DFT results

DFT-r2SCAN run on monoclinic MgGa₂Se₂Te₂ (#5), +2% (100) biaxial strain, out-of-plane dimension fixed finished: calculated smallest direct gap = 1.848 eV
PBE0 run on Ba4Se3Te (I4/mmm), +1% uniaxial strain along [110] finished: calculated smallest direct gap = 3.302 eV
DFT-r2SCAN run on SbNO (P32) finished: calculated smallest direct gap = 1.618 eV
DFT-HSE06 run on hexagonal lithium beryllium arsenide LiBeAs (#186) finished: calculated smallest direct gap = 2.519 eV
vdW-DF3-opt2 run on trigonal AlGa₃O₄F₄ (#156) finished: calculated smallest direct gap = 2.691 eV
HISS run on monoclinic RbKTl₂In₄Te₄ (#12), at the lattice parameters of RbKTl₂Au₄Te₄ finished: calculated smallest direct gap = 0.547 eV
HSE12 run on Ti2ZrS4Se2 (P3m1) finished: calculated smallest direct gap = 0.929 eV
DFT-HSE06 run on rhombohedral Cd₄S₂SeTe (#160), -0.75% [11̄00] uniaxial strain finished: calculated smallest direct gap = 0.738 eV
PBE0 run on double perovskite MgLa₂GeO₆ finished: calculated smallest direct gap = 6.971 eV
DFT-r2SCAN run on Mg2Si (Fm-3m), +1.5% biaxial strain in the (110) plane finished: calculated smallest direct gap = 2.227 eV [observed: unstrained Mg2Si (Fm-3m): smallest direct gap = 2.17 eV (roughly, at 77 K, by reflectivity)]
HSE06+D3(BJ) run on trigonal GeGaAsTe (#156) finished: calculated smallest direct gap = 0.514 eV, hole conductivity effective mass (directional harmonic mean) = 0.197 m₀
HSE12 run on cubic rubidium lithium gallium fluoride Rb₂LiGaF₆ (#225) finished: calculated smallest direct gap = 9.530 eV
sX-LDA run on cubic lead telluride PbTe₂ (#205) finished: calculated smallest direct gap = 0.633 eV
HSE12 run on Mg2TiSe4 (Fd-3m), at 1.5 GPa finished: calculated smallest direct gap = 2.656 eV
DFT-HSE06 run on tetragonal yttrium indium aluminum nitride YInAl₂N₄ (#82) finished: calculated smallest direct gap = 3.368 eV
DFT-PBEsol run on rhombohedral vanadium iron aluminum germanide VFe₄AlGe₂ (#166), at the lattice parameters of VFe₄AlSi₂ (remark: doubtful: the gap is so narrow that the bands may be crossed or inverted) finished: calculated smallest direct gap = 0.098 eV